DFT results

With DFT (r2SCAN), we obtain for Al$_{2}$B$_{4}$As$_{3}$PSb$_{2}$ (space group No. 8) (-1.5% uniaxial strain along [010]) a theoretical minimum direct energy gap of 0.700 eV.

With DFT (PBEsol), we obtain for Na$_{2}$CuSbS$_{4}$ (space group No. 121) a theoretical minimum direct energy gap of 0.634 eV.

Calculations on cubic perovskite KTaO$_{3}$ with DD-r2SCANH yield a theoretical minimum direct energy gap of 4.672 eV. In the lab, it shows a smallest direct gap of 4.35 eV (single crystal, spectroscopic ellipsometry).

Calculations on CsAlTe$_{2}$ (space group No. 71) (at 8 GPa) with DSH yield a theoretical minimum direct energy gap of 2.474 eV.

With HSE06+D3(BJ), we obtain for As$_{4}$SO$_{7}$ (space group No. 2) (at 3 GPa) a theoretical minimum direct energy gap of 3.974 eV.

Calculations on anti-Ruddlesden–Popper Ca4As2O (space group I4/mmm) with hybrid DFT (HSE06) yield a theoretical minimum direct energy gap of 2.206 eV.

With hybrid DFT (HSE06), we obtain for CaAs$_{2}$O$_{4}$ (space group No. 139) a theoretical minimum direct energy gap of 2.088 eV and a hole effective mass (harmonic mean over directions) of 0.604 mₑ.

With DFT (r2SCAN), we obtain for tetragonal scheelite BiVO$_{4}$ a theoretical minimum direct energy gap of 2.498 eV.